DFT results

compound; space group; case; lab value; method; remark; result
PbTiO3; No. 160; -; PbTiO3 (P4mm): volume = 12.67 Å³/atom (158 K, diffraction); r²SCAN; -; volume 12.5 Å³/atom
W2Ta3; No. 69; -; -; r²SCAN+D3(BJ); -; density of states within about 0.2 eV of the Fermi level 0.843 states/eV per atom
MgIn2SiO6; No. 187; -; -; PBE+D3(BJ); -; energy of formation -1.98 eV/atom
TiWSn4; Fdd2; -; -; GGA-PBE; doubtful: it includes the strain energy of another functional's geometry; energy of formation 0.00 eV/atom
Ge2SeTe; P3m1; -0.75% uniaxial strain along [11-20]; -; GGA-PBEsol; doubtful: the result may have an error that comes from the set-up or the analysis; hole mass (harmonic mean over directions) 0.105 m_e
NbMo; No. 221; -; -; LAK; -; "density of states within about 0.2 eV of the Fermi level 0.625 states/eV per atom; mean Fermi velocity 7.714 10⁵ m/s; energy relative to the Cmm2 structure -63.83 meV/atom"
cubic perovskite SrSnO3; -; at a pressure of 8 GPa; -; WC; doubtful; hole mass (harmonic mean over directions) 0.972 m_e
Pb2SeTe; No. 166; (0001)-plane biaxial strain: +2%; -; GFN1-xTB (tight binding); -; volume 28.2 Å³/atom
ScAuTi2O6; I-42m; -; -; mBJ; -; hole mass (harmonic mean over directions) 1.361 m_e
Al3NAs2; No. 119; -; -; r²SCAN; -; calculated smallest direct gap 0.657 eV
TiAlAs; No. 43; +3.6% biaxial strain in (001), no Poisson relaxation; -; PET-MAD-S 1.6 (machine-learned potential); -; "energy relative to the unstrained cell 35.96 meV/atom; mean in-plane stress, positive in tension 9.348 GPa"
PbSrSn2O6; No. 187; -; -; HSE06@PBE; -; calculated band gap 4.03 eV